compound; space group; case; theory; remark; result; measured
monoclinic TaNb3C2N2; C2/m; +4.5% biaxial strain parallel to (100); PW91; -; DOS within ~0.2 eV of EF 0.406 states/eV per atom; -
CuAu-ordered GaSb0.5As0.5; -; -0.8% biaxial strain parallel to (110); MACE-MPA-0 (machine-learned potential); without LO-TO splitting; highest optical phonon frequency at Γ 228 cm^-1; -
NaAlSi; P4/nmm; +0.5% biaxial strain in the (110) plane; PET-OMat-S (machine-learned potential); -; "strain energy 0.223 meV/atom; ⟨σ∥⟩ (tension positive) 0.331 GPa"; -
Ge2N2O; Cmc21; -3.6% biaxial strain in the (100) plane; DFT (PBEsol); -; "a 9.516 angstrom; b 5.587 angstrom; unit-cell edge length c 4.958 angstrom; density ρ 4.770 g cm⁻³; mean nearest-neighbor separation 1.799 angstrom; shortest center-to-vertex distance in the O coordination polyhedron 1.781 angstrom"; Ge2N2O (Cmc21): a = 9.312, b = 5.755, c = 5.105 Å (time-of-flight neutron diffraction, on the paper's own axes)